{"formula": "CaZrIrO6", "sg": "P-31c", "xc": "DFT (r2SCAN)", "shear modulus of elasticity [GPa]": 49.4, "Young's modulus [GPa]": 128, "Poisson's ratio": 0.30, "density ρ [g/cm³]": 5.77, "K [GPa]": 92.6, "A^U": 0.78}
{"formula": "monoclinic O4VZn2", "sg": "C2/m", "xc": "r²SCAN+U", "shear modulus of elasticity [GPa]": 49.4, "Young's modulus [GPa]": 122, "Poisson's ratio": 0.24, "density ρ [g/cm³]": 5.58, "K [GPa]": 32.5, "A^U": 6.8, "experiment": "O4VZn2 (Fd-3m): density 5200 kg/m³"}
{"formula": "B2 PbSe", "xc": "r²SCAN+rVV10", "shear modulus of elasticity [GPa]": 17.0, "Young's modulus [GPa]": 46.5, "Poisson's ratio": 0.37, "density ρ [g/cm³]": 9.09, "K [GPa]": 57.6, "A^U": 4.7, "experiment": "PbSe (clausthalite, Fm-3m): shear modulus 25.9 GPa; PbSe (clausthalite, cubic, Fm-3m): density 8.1 g/cm³ (single crystal); PbSe (rock salt, Fm-3m): Young's modulus 65.2 GPa (ultrasonic sound velocity), Poisson's ratio 0.29 (ultrasonic sound velocity), bulk modulus 47.9 GPa (298 K, high-pressure neutron powder diffraction)"}
{"formula": "rhombohedral CN3Ti4", "sg": "R-3m", "xc": "DFT (r2SCAN)", "shear modulus of elasticity [GPa]": 205, "Young's modulus [GPa]": 498, "Poisson's ratio": 0.21, "density ρ [g/cm³]": 5.29, "K [GPa]": 288, "A^U": 0.03}
{"formula": "orthorhombic Al2La2Y", "sg": "Immm", "xc": "DFT (r2SCAN)", "shear modulus of elasticity [GPa]": 24.7, "Young's modulus [GPa]": 63.5, "Poisson's ratio": 0.28, "density ρ [g/cm³]": 4.91, "K [GPa]": 45.3, "A^U": 2.0}
{"formula": "Na3NpO4(OH)2·2H2O", "sg": "P21/c", "xc": "DFT (r2SCAN)", "shear modulus of elasticity [GPa]": 16.9, "Young's modulus [GPa]": 44.0, "Poisson's ratio": 0.30, "density ρ [g/cm³]": 3.87, "K [GPa]": 35.9, "A^U": 0.54}
{"formula": "Mg8CuGa2", "sg": "C2/m", "xc": "DFT (r2SCAN)", "shear modulus of elasticity [GPa]": 22.6, "Young's modulus [GPa]": 58.7, "Poisson's ratio": 0.30, "density ρ [g/cm³]": 3.04, "K [GPa]": 48.7, "A^U": 1.1}
{"formula": "monoclinic NiPtSi2", "sg": "P2_1/m", "xc": "DFT (r2SCAN)", "shear modulus of elasticity [GPa]": 86.2, "Young's modulus [GPa]": 224, "Poisson's ratio": 0.30, "density ρ [g/cm³]": 9.51, "K [GPa]": 187, "A^U": 0.40}
{"formula": "monoclinic MoO4Rb2", "sg": "C2/m", "xc": "DFT (r2SCAN)", "shear modulus of elasticity [GPa]": 10.2, "Young's modulus [GPa]": 27.5, "Poisson's ratio": 0.34, "density ρ [g/cm³]": 3.88, "K [GPa]": 28.2, "A^U": 1.7, "experiment": "density 3.877 g/cm³ (I, monoclinic, X-ray powder diffraction)"}
{"formula": "orthorhombic Mo3Nb4Ru", "sg": "Pmmm", "xc": "DFT (r2SCAN)", "shear modulus of elasticity [GPa]": 94.5, "Young's modulus [GPa]": 249, "Poisson's ratio": 0.32, "density ρ [g/cm³]": 9.59, "K [GPa]": 231, "A^U": 0.51}
{"formula": "hexagonal Au6CaZn4", "sg": "P-6m2", "xc": "DFT (r2SCAN)", "shear modulus of elasticity [GPa]": 13.6, "Young's modulus [GPa]": 39.0, "Poisson's ratio": 0.44, "density ρ [g/cm³]": 12.5, "K [GPa]": 107, "A^U": 1.4}
{"formula": "monoclinic PtSc2Si", "sg": "P2_1/m", "xc": "DFT (r2SCAN)", "shear modulus of elasticity [GPa]": 54.8, "Young's modulus [GPa]": 142, "Poisson's ratio": 0.29, "density ρ [g/cm³]": 6.93, "K [GPa]": 109, "A^U": 1.0}
{"formula": "monoclinic AlAsCa2Ge", "sg": "P2_1/m", "xc": "DFT (r2SCAN)", "shear modulus of elasticity [GPa]": 28.2, "Young's modulus [GPa]": 71.6, "Poisson's ratio": 0.27, "density ρ [g/cm³]": 3.44, "K [GPa]": 51.3, "A^U": 0.57}
{"formula": "C12H11N3", "sg": "P21", "xc": "r²SCAN+rVV10", "shear modulus of elasticity [GPa]": 4.9, "Young's modulus [GPa]": 13.1, "Poisson's ratio": 0.33, "density ρ [g/cm³]": 1.35, "K [GPa]": 11.9, "A^U": 7.2}
{"formula": "monoclinic BiCoZr3", "sg": "P2_1/m", "xc": "DFT (r2SCAN)", "shear modulus of elasticity [GPa]": 43.8, "Young's modulus [GPa]": 115, "Poisson's ratio": 0.31, "density ρ [g/cm³]": 8.47, "K [GPa]": 102, "A^U": 0.55}
{"formula": "monoclinic KLaS4Si", "sg": "P2_1/m", "xc": "r²SCAN+rVV10", "shear modulus of elasticity [GPa]": 12.2, "Young's modulus [GPa]": 32.0, "Poisson's ratio": 0.31, "density ρ [g/cm³]": 3.14, "K [GPa]": 27.2, "A^U": 2.9, "experiment": "KLaS4Si (monoclinic): density 3.127 g/cm³ (single crystal, from X-ray cell)"}